HSE06@PBE run on ordered In₀.₅Ga₀.₅P in Pmn2₁ finished: computed minimum direct band gap = 1.531 eV [lab value: In0.5Ga0.5P (alloy, F-43m): band gap = 1.9 eV (295 K)]